Computed values

With DFT-LDA, we obtain for TaZrSe4 (space group P-3m1) (remark: doubtful: it includes the strain energy of another functional's geometry) a formation energy per atom of -0.98 eV per atom. Calculations on Mg2Si (space group Fm-3m) with DFT (PBEsol) yield a cell volume per atom of 21.1 Å^3/atom. Experiment gives it a volume of 21.34 Å³/atom (diffraction). Calculations on V3Ga (space group Cmmm) with WC yield a DOS within ~0.2 eV of E_F of 1.033 states/eV per atom and a mean magnitude of the group velocity on the Fermi surface of 3.025 10⁵ m/s. Calculations on ordered Hf0.25Ti0.75Si (space group Pm) (-1% (001) biaxial strain) with DFT (PBEsol) yield a unit-cell edge length a of 4.984 Å, a unit-cell parameter b of 3.617 Å, a c-axis length of 6.621 Å, a calculated density of 6.043 g/cm³, a mean nearest-neighbour distance of 2.477 Å and a minimum distance from Ti to its nearest neighbors of 2.534 Å. With DFT (PBE), we obtain for CrMnP2 (space group P-3m1) a DOS within ~0.2 eV of E_F of 0.614 states/eV per atom, a mean magnitude of the group velocity on the Fermi surface of 2.867 10⁵ m/s, a spin polarization near the Fermi level of -6.47 % and a maximum site-projected spin moment of 1.613 Bohr magnetons. Calculations on VSe2 (space group P-3m1) with r2SCAN+rVV10 yield a DOS within ~0.2 eV of E_F of 0.432 states/eV per atom, a mean magnitude of the group velocity on the Fermi surface of 2.597 10⁵ m/s, a spin polarization near the Fermi level of 49.59 % and a maximum site-projected spin moment of 1.195 Bohr magnetons. Calculations on HfTi3AlN3 (space group P-3m1) ([0001] axis strained uniaxially by +2.4%) with DFT-LDA yield a mean strain normal to the load axis of -0.533 %. With PBE+D3(BJ), we obtain for ordered MoS1.5Se0.5 (space group P3m1) ([1-100] axis strained uniaxially by -0.5%) a unit-cell edge length a of 3.168 Å, a c-axis length of 12.24 Å, a calculated density of 5.712 g/cm³, a mean nearest-neighbour distance of 2.417 Å, a minimum distance from Mo to its nearest neighbors of 2.393 Å and a d_max from Mo to its first coordination shell of 2.519 Å. With PBE+D3(BJ), we obtain for VPtSe4 (space group P2/m) a cell volume per atom of 20.0 Å^3/atom. With rSCAN, we obtain for LiLaVAs2 (space group Pmmm) (+3.6% (100) biaxial strain) a DOS within ~0.2 eV of E_F of 0.574 states/eV per atom, a spin polarization near the Fermi level of 21.85 % and a maximum site-projected spin moment of 2.215 Bohr magnetons. Calculations on Pt7NiGe3Si5 (space group Pm) (+2.4% biaxial strain in the (001) plane) with DFT (PBEsol) yield a cell volume per atom of 15.4 Å^3/atom. Calculations on Ba2HfO4 (space group I4/mmm) (at 4 GPa) with PET-OMAD-S (machine-learned potential) yield a stiffness matrix element C44 of 42.87 GPa.